NaCl-type neptunium monotelluride
functional: r²SCAN
V/N: 31 Å³ per atom

AlBC [P2₁/m]
functional: PBE
V/N: 9 Å³ per atom

CaLuRh3Si [R-3m]
functional: r²SCAN
V/N: 17 Å³ per atom

CrVO4-type titanium(III) phosphate
functional: r2SCAN+rVV10
V/N: 11 Å³ per atom
lab value: volume 11.09 Å³/atom (diffraction)

Li₇ZnSi [P-3m1]
functional: PBE
V/N: 16 Å³ per atom

Tl₂CoFeTe₄ [I-42m]
functional: r²SCAN
V/N: 30 Å³ per atom

molybdenum sulfide selenide [P3m1]
functional: r2SCAN+D4
V/N: 19 Å³ per atom

NaSrP [P-62m]
functional: LAK
V/N: 25 Å³ per atom

PoSe2 [P-3m1]
functional: vdW-DF-cx
V/N: 28 Å³ per atom

Rb₂NbSbO₆ [Fm-3m]
functional: r²SCAN
V/N: 13 Å³ per atom

Li₂MgNi₂O₅ [Cm]
functional: r²SCAN
V/N: 8 Å³ per atom

CdSO4 [I-4]
functional: r²SCAN
V/N: 15 Å³ per atom
lab value: CdSO4 (Pmn21): volume 12.12 Å³/atom (diffraction)

BiTeF [P6₃mc]
functional: r2SCAN+rVV10
V/N: 27 Å³ per atom

nickel hydroxide [Cm]
functional: r2SCAN+rVV10
V/N: 7 Å³ per atom
lab value: Ni(OH)2 (P-3m1): volume 7.80 Å³/atom (293 K, diffraction)

Y₆UO₁₂ [R-3]
functional: r²SCAN
V/N: 14 Å³ per atom

dicalcium ferrite [P4mm]
functional: r2SCAN+U
V/N: 12 Å³ per atom
lab value: Ca2Fe2O5 (Pnma): volume 12.38 Å³/atom (diffraction)

Mn₄BiSb₃ [Pmm2]
functional: r²SCAN
V/N: 22 Å³ per atom

W₅Ge₃ [I4/mcm]
functional: PBE
V/N: 15 Å³ per atom

AgZnPS₄ [I-4]
functional: r²SCAN
V/N: 22 Å³ per atom
lab value: AgZnPS4 (Pna21): volume 20.59 Å³/atom (diffraction)

CsHgScF₆ [Pmmm]
functional: r2SCAN+rVV10
V/N: 19 Å³ per atom

lithium oxalate [Pnnm]
functional: HSE06
V/N: 11 Å³ per atom

KOs₂O₆ [P4/mmm]
functional: r²SCAN
V/N: 13 Å³ per atom
lab value: KOs2O6 (Fd-3m): volume 14.25 Å³/atom (diffraction)

Cu2MnSiTe4 [Pmn21]
functional: r²SCAN
V/N: 27 Å³ per atom

Ba₂CuCrO₆ [P2]
functional: r2SCAN+U
V/N: 16 Å³ per atom